Computed values

At the HSEsol level, Zr$_{2}$NbN (space group P6$_{3}$/mmc) shows a volume of 16.4 Å³/atom.
According to PBEsol, CdZnS$_{2}$ (space group Pmn2$_{1}$) has a volume of 21.8 Å³/atom.
At the LDA level, MgCdHg$_{2}$Se$_{4}$ (space group I-42m) shows a volume of 27.4 Å³/atom.
At the PET-OMAD-S (machine-learned potential) level, TaTiSi$_{2}$C$_{4}$ (space group P3m1) shows a volume of 12.0 Å³/atom.
At the PET-OMat-S (machine-learned potential) level, SrAuP (space group P6$_{3}$/mmc) shows a volume of 23.6 Å³/atom.
At the BEEF-vdW level, Cd$_{2}$Zn$_{2}$S$_{3}$Se (space group Cmm2) (uniaxial strain ε = +3.6% along [010]) shows a volume of 24.6 Å³/atom.
At the PBEsol level, AuAlS2 (space group R-3m) shows a volume of 19.0 Å³/atom.
At the PBEsol level, Li$_{3}$NbO$_{4}$ (space group I4/mmm) (at 1.5 gigapascals) shows a volume of 8.7 Å³/atom. Measurements on Li3NbO4 (C2/m) at ambient pressure find a volume of 9.39 Å³/atom (20 K, diffraction).
According to PET-MAD-S 1.6 (machine-learned potential), Ti$_{6}$Zn$_{2}$C (space group P4/mmm) has a volume of 15.0 Å³/atom.
According to r2SCAN, La$_{4}$Ti$_{3}$O$_{12}$ (space group R-3) (biaxial ε$_{∥}$ = +2.4%, (11-20) plane) has a volume of 12.7 Å³/atom. Experimentally, unstrained La4Ti3O12 (R-3) has a volume of 12.33 Å³/atom (diffraction).
According to HSE06, SnSi$_{3}$ (space group Imm2) (uniaxial strain ε = -1.6% along [001]) has a volume of 23.1 Å³/atom.
At the r2SCAN level, PdB (space group I4/mmm) shows a volume of 13.4 Å³/atom.
According to r2SCAN, NaAgPtCl$_{6}$ (space group P312) has a volume of 25.3 Å³/atom.
At the PBEsol level, Na$_{4}$AuIBrCl (space group P2/m) shows a volume of 26.7 Å³/atom.
At the vdW-DF3-opt2 level, NbCu (space group P2/m) shows a volume of 14.7 Å³/atom.
At the LDA level, GaAlB$_{2}$N$_{4}$ (space group Pm) shows a volume of 8.1 Å³/atom.